First-principles data

1. 3R-NbSe2 (R3m, No. 160): HSE06+D3(BJ) (remark: doubtful: it includes the strain energy of another functional's geometry) E_f -0.95 eV/atom
2. Ag3 Ba4 Cu3 (P2/m, No. 10), superlattice with a 1 + 1 repeat: PET-OMat-S (machine-learned potential) bulk elastic modulus 25 GPa
3. Ca3 O1 Sn2 Sr3 (P3m1, No. 156), superlattice with a 1 + 1 repeat: PBEsol bulk elastic modulus 35 GPa
4. tetragonal GeP (I4mm): PBEsol E_f -0.03 eV/atom; vs experiment: GeP (C2/m): formation enthalpy -24.3 kJ/mol (give or take 0.016, relative to white phosphorus, at 298 K, from the dissociation pressure)
5. Ni1 Pd2 Pt1 Si2 (Pmm2, No. 25), superlattice with a 3 + 3 repeat: PBEsol E_f -0.70 eV/atom
6. ordered Hf0.5Ti0.5W2N (P4mm, No. 99), superlattice with a 1 + 1 repeat: PBEsol E_f -0.83 eV/atom
7. As1 In1 S1 Se2 (P3m1, No. 156): RPA@r²SCAN E_f -0.38 eV/atom
8. Li1 Sm1 Te2 (R-3m, No. 166): SevenNet-l3i5 (machine-learned potential) E_f -1.31 eV/atom
9. S2 Ta1, two-dimensional structure, bilayer, 180° twist, S on top of Ta: r²SCAN+D3(BJ) work function φ 6.07 eV
10. Ge1 Po1 S1 (P2_1/m, No. 11): r²SCAN+rVV10 (remark: doubtful: it includes the strain energy of another functional's geometry) E_f -0.02 eV/atom
11. Co1 Fe1 Ta2 Zr2 (P42_12, No. 90), superlattice with a 1 + 1 repeat: PBEsol E_f -0.17 eV/atom
12. Nb1 S2 (P6_3mc, No. 186): LDA DOS near EF (about ±0.4 eV) 0.531 states/eV per atom
13. As1 W1 (Pnma, No. 62): PBEsol E_f -0.01 eV/atom
14. Fe1 La1 Sn2 Ta1 (Cmmm, No. 65), superlattice with a 2 + 2 repeat: SevenNet-l3i5 (machine-learned potential) E_f -0.18 eV/atom
15. Mo1 S2 Se1 Te1 Ti1 (P3m1, No. 156), superlattice with a 2 + 2 repeat: rVV10 mean atomic volume 21.7 Å³ per atom
16. Mn1 Ni2 Pt1 (I-4m2, No. 119): r2SCAN (remark: not the ground state) DOS near EF (about ±0.4 eV) 0.871 states/eV per atom, spin polarization P close to the Fermi level -54.38 %, highest spin moment of any atom 3.796 μB
17. As1 O6 Sb1 U1 (Cm, No. 8), superlattice with a 1 + 1 repeat: HSE06+D3(BJ) hole effective mass mh* harmonically averaged over directions 0.893 m₀
18. ordered Sn0.5Ge0.5S (Pmc2_1, No. 26), superlattice with a 3 + 3 repeat: mTASK computed energy band gap 1.87 eV
19. Co1 Mo1 Nb1 Ti1 (P4mm, No. 99): r2SCAN E_f -0.11 eV/atom
20. Ag1 Pt2 (P-3m1, No. 164): RPA@r²SCAN E_f 0.03 eV/atom
21. Nb4MoCo3 (P4/mmm): PET-OMat-S (machine-learned potential) E_f -0.03 eV/atom
22. Ce1 O4 Sn1 (P4/mmm, No. 123), superlattice with a 1 + 1 repeat: r²SCANh mean atomic volume 12.1 Å³ per atom
23. Nb2Ni3 (P4/nmm): r2SCAN E_f -0.20 eV/atom
24. ordered ScTe0.5Se0.5 (R3m, No. 160): r2SCAN length of lattice vector a 3.904 angstrom, lattice parameter c 20.70 angstrom, volumetric mass density 5.406 g/cc, ⟨dNN⟩ 2.765 angstrom, average distance between Sc and its 6 nearest neighbours 2.844 angstrom